DFT results

crystal & space group & system & method & remark & result & experiment \\
\hline
CrGaAl2 & I4/mmm & - & r2SCAN & - & lattice constant a 3.793 Å; cell parameter along the c axis 8.143 Å & - \\
tetragonal MgPd4Ag4 & I4/mmm, tetragonal & - & r2SCAN & - & lattice constant a 8.407 Å; cell parameter along the c axis 4.090 Å; volumetric mass density 10.13 g/cm3; average nearest-neighbor distance ⟨dNN⟩ 2.796 Å; average distance between Pd and its 12 nearest neighbours 2.831 Å & - \\
AgBS2 & - & film, in (001) orientation,, film thickness ~9 Å, plane indexed on the ordered lattice & WC & - & electron affinity (EA) 4.24 eV & - \\
trigonal Ta2NbCN2 & P3m1, trigonal & Zr_Nb defect, 1/4 substitution & HISS & - & DOS within ~0.4 eV of EF 0.332 states/eV per atom & - \\
monoclinic LiBaGaP2 & C2/m, monoclinic & (100) facet, 21.6 Å thick film & HSE12 & - & electron affinity (EA) 2.33 eV & - \\
monoclinic SrTl2P2 & C2/m, monoclinic & - & r2SCAN & - & cell volume per atom 27.9 Å3/atom & - \\
trigonal PdTe2 & P-3m1, trigonal & Si_Pd defect, 1/9 substitution & r2SCAN & - & lattice constant a 4.048 Å; cell parameter along the c axis 5.326 Å; doped-site bond distance d_avg, averaged over the 6 nearest neighbours 2.714 Å; relative variation of the volume per atom 0.914 % & - \\
tetragonal LaIrPdGa2 & P4/nmm, tetragonal & (100) facet, 6.4 Å thick film & MS0 & doubtful: it includes the strain energy of another functional's geometry & surface energy 1.26 J/m2 & - \\
tetragonal Sc3Au2Cu & P4/mmm, tetragonal & (110) facet, 9.4 Å thick film & PBEsol & - & surface energy 1.31 J/m2 & - \\
orthorhombic GeSi2 & Fmmm, orthorhombic & As_Ge defect (next to 2 Ge and 2 Si), 1/12 substitution & r²SCAN+rVV10 & - & calculated maximum gap around the Fermi energy 0.223 eV; calculated highest occupied to lowest unoccupied eigenvalue gap 0.000 eV & - \\
trigonal BaRhTeO6 & P312, trigonal & (11-20) facet, 10.5 Å thick film & PBEsol & - & maximum atom-resolved spin moment 0.000 Bohr magnetons & - \\
TaNb2Mo3 & Cmmm & (010) surface, 4.6 Å film & r2SCAN & - & surface energy 2.68 J/m2 & - \\
Ba3SrAu6 & Amm2 & - & r2SCAN & - & cell volume per atom 30.0 Å3/atom & - \\
tetragonal MgLaZn2In & I-4m2, tetragonal & (100) facet, 4.4 Å thick film & r2SCAN & - & calculated energy gap 0.00 eV & - \\
tetragonal NbRh3In2 & P4/mmm, tetragonal & - & PBEsol & - & second-order elastic constant C33 256.2 GPa; second-order elastic constant C44 102.9 GPa; ν_VRH 0.326; polycrystalline longitudinal sound velocity 5.188 km s⁻¹; aggregate shear-wave velocity VS 2.638 km s⁻¹; Debye temperature from elastic constants 349.8 K & - \\
orthorhombic RhCoNi4Al6 & Pmm2, orthorhombic & Vac_Ni[0] defect (site 2 of 4), 24 atoms/cell & r²SCAN+rVV10 & - & DOS within ~0.4 eV of EF 0.350 states/eV per atom; spin polarization around the Fermi energy -0.04 %; net spin magnetisation per cell 2.878 Bohr magnetons; maximum atom-resolved spin moment 1.095 Bohr magnetons & - \\
monoclinic MnFe8Pt2Pd & Pm, monoclinic & Vac_Fe[0] defect (site 1 of 5), 24 atoms/cell & PBEsol & not the ground state & DOS within ~0.4 eV of EF 1.165 states/eV per atom; spin polarization around the Fermi energy -23.97 %; net spin magnetisation per cell 47.28 Bohr magnetons; maximum atom-resolved spin moment 2.890 Bohr magnetons & - \\
monoclinic Cd2Zn4S5Se & Cm, monoclinic & Zn_Cd[0] defect (next to 4 S), 36-site supercell, all Δμ = 0 relative to the elemental phases & PBEsol & - & E_f -0.45 eV & - \\
Cu6Zn5Ge & P2/m & - & r2SCAN & - & calculated energy gap 0.00 eV & - \\
tetragonal MgGeN2 & I-42d, tetragonal & - & revTPSS & - & calculated lowest direct bandgap 2.683 eV & MgGeN2 (Pna21): band gap = 4.28 eV (film, optical transmittance) \\
hexagonal MgCuAs & P63mc, hexagonal & (11-20) facet, 6.1 Å thick film & PBEsol & - & surface energy 0.92 J/m2 & - \\
monoclinic Ba2TaN3 & C2/c, monoclinic & (001) facet, 6.6 Å thick film & HSE06 & - & E_vac − E_VBM 3.94 eV & - \\
CdI2 & - & freestanding sheet & HSE06 & - & electron affinity (EA) 3.56 eV & - \\
triclinic In4AlP2As3 & P1, triclinic & - & HISS & - & calculated maximum gap around the Fermi energy 1.479 eV; calculated highest occupied to lowest unoccupied eigenvalue gap 1.479 eV & - \\
Rb2AgBr3 & Pnma & Hg substituting for Ag, 1 in 8 & HSE06 & doubtful: it includes the strain energy of another functional's geometry & substitution energy E_sub 1.22 eV & - \\
ilmenite-type ZnSnO3 & - & Cd_Sn defect, x_Cd = 7.14% & r²SCAN+D3(BJ)-ATM & - & calculated maximum gap around the Fermi energy 1.721 eV; calculated highest occupied to lowest unoccupied eigenvalue gap 0.462 eV & undoped ZnSnO3 (R-3): band gap = 3.7 eV (powder, optical absorption) \\
monoclinic Fe2Pt2Ni5 & C2/m, monoclinic & (100) facet, 12.0 Å thick film & HSE06 & - & magnetization M 1.30 Bohr magnetons per atom & - \\
KPF6 & R-3 & (11-20) surface, 14.6 Å film & r²SCAN+D3(BJ)-ATM & - & surface energy 0.19 J/m2 & - \\
monoclinic Au7CdInGa2 & C2, monoclinic & - & r2SCAN & doubtful: it relaxed to a cell whose proportions differ from the given one's by over 8% & E_form -0.15 eV/atom & - \\
orthorhombic TaNb2AsP2 & Imm2, orthorhombic & As_i[0] defect, 48 atoms/cell & r2SCAN & - & maximum change in position of a host atom 3.803 Å & - \\
hexagonal CoWP2 & P63/mmc, hexagonal & - & PET-OMat-S (machine-learned potential) & - & cell volume per atom 13.2 Å3/atom & - \\
tetragonal SrTe2 & I4/mcm, tetragonal & (100) facet, 6.9 Å thick film & r2SCAN & - & E_vac − E_VBM 5.41 eV & - \\